Fe2Cr3O8 (iron chromium oxide) (R3m) | LAK | magnetic moment per atom 0.62 μ_B/atom
Sc2Mn3Fe (P63/mmc) | r²SCAN | magnetic moment per atom 0.65 μ_B/atom
Mg2NiGaO6 (magnesium nickel gallium oxide) (R3), +1% biaxial strain in the (0001) plane, other dimensions held | vdW-DF2 | magnetic moment per atom 0.10 μ_B/atom
Co2Pt2Cu3 (C2/m), +1.5% biaxial strain in the (001) plane, other dimensions held | r²SCAN | magnetic moment per atom 0.62 μ_B/atom
Ti4CrN4 (titanium chromium nitride) (I4/m) | HISS | magnetic moment per atom 0.26 μ_B/atom
VNaCs2ClF5 (I4mm), spins alternating (101) planes | GGA-PBEsol | magnetic moment per atom 0.00 μ_B/atom
HfPdFeGa intermetallic (F-43m) | GGA-PBEsol (remark: not the ground state) | magnetic moment per atom 0.23 μ_B/atom
UAsTe (P4/nmm), +4.5% biaxial strain in the (001) plane | DFT-LDA | magnetic moment per atom 0.70 μ_B/atom [experiment: unstrained UAsTe (I4/mmm): saturation moment per atom = 0.43 μB (magnetization)]
VPt2S6 (vanadium platinum sulfide) (P-3m1) | TM | magnetic moment per atom 0.12 μ_B/atom
TiFe4Zn intermetallic (F-43m), +1.6% biaxial strain in the (110) plane | r²SCAN (remark: doubtful) | magnetic moment per atom 1.12 μ_B/atom
Co3NiCu2 intermetallic (P4mm), +0.5% biaxial strain in the (001) plane | r²SCAN | magnetic moment per atom 1.04 μ_B/atom
Cr4Fe2PtNi3 intermetallic (P4mm) | r²SCAN (remark: doubtful: it relaxed to a cell whose proportions differ from the given one's by over 8%) | magnetic moment per atom 1.09 μ_B/atom
Sn3V2S2Se8 (P3m1), on the lattice of Ta2Sn3S2Se8 | r2SCAN+rVV10 | magnetic moment per atom 0.14 μ_B/atom
Pu2InSi (plutonium indium silicide) (P4/mmm) | BEEF-vdW (remark: not the ground state) | magnetic moment per atom 0.00 μ_B/atom
ScHfIrCo intermetallic (F-43m), -1% biaxial strain in the (110) plane | r²SCAN | magnetic moment per atom 0.26 μ_B/atom
PtNi4 intermetallic (I4/m), +2.4% biaxial strain in the (001) plane | v2-sregTM | magnetic moment per atom 0.63 μ_B/atom